Computed values

With rev-vdW-DF2, we obtain for monoclinic Bi2Te2O [C2/m, no. 12] a bulk elastic modulus of 35 GPa.
Calculations on triclinic MgZrZnSn [P-1, no. 2] with PET-MAD-S 1.6 (machine-learned potential) yield a bulk elastic modulus of 78 GPa.
With MACE-MPA-0 (machine-learned potential), we obtain for monoclinic Mg2Zn4Se4STe [Cm, no. 8] a bulk elastic modulus of 49 GPa.
With DFT (LDA), we obtain for trigonal Sn5Ge3Si4 [P3m1, no. 156] a bulk elastic modulus of 63 GPa.
With PET-OMat-S (machine-learned potential), we obtain for monoclinic Nb2V2C3 [C2/m, no. 12] a bulk elastic modulus of 220 GPa.
Calculations on monoclinic MnPt2Pd6 [C2/m, no. 12] with MACE-MPA-0 (machine-learned potential) (remark: not the ground state) yield a bulk elastic modulus of 170 GPa.
Calculations on Li2BaAsP [Fmm2] with DFT-PBEsol yield a bulk elastic modulus of 45 GPa.
With MACE-MPA-0 (machine-learned potential), we obtain for CsCl-type NpAs [Pm-3m] a bulk elastic modulus of 88 GPa. Measurements on NpAs (Fm-3m) find a bulk modulus of 75.3 GPa (295 K, High-pressure X-ray diffraction).
Calculations on orthorhombic Ca3HfTi2Ir3Ga3 [Imm2, no. 44] with hybrid DFT (HSE06) yield a bulk elastic modulus of 135 GPa.
With DFT-PBEsol, we obtain for tetragonal KTO [P4mm, no. 99] a bulk elastic modulus of 201 GPa. Measurements on KTaO3 (Pm-3m) find a bulk modulus of 230 GPa.
With DFT (r2SCAN), we obtain for monoclinic MgIn2S2Te2 [C2, no. 5] a bulk elastic modulus of 29 GPa.
Calculations on tetragonal ordered Mg0.5Cd0.5S0.75Se0.25 [P4/mmm, no. 123] with DFT-PBEsol yield a bulk elastic modulus of 79 GPa.
With PET-OMat-S (machine-learned potential), we obtain for Mg3Rh2Zn4 [C2/m] a bulk elastic modulus of 90 GPa.
With DFT-PBEsol, we obtain for orthorhombic Pt3AgCu4 [Pmm2, no. 25] a bulk elastic modulus of 199 GPa.
With MACE-MPA-0 (machine-learned potential), we obtain for tetragonal BaSn2Ge [I-42m, no. 121] a bulk elastic modulus of 35 GPa.
Calculations on orthorhombic W2Au10Zn3Pd [Amm2, no. 38] with MACE-MPA-0 (machine-learned potential) yield a bulk elastic modulus of 134 GPa.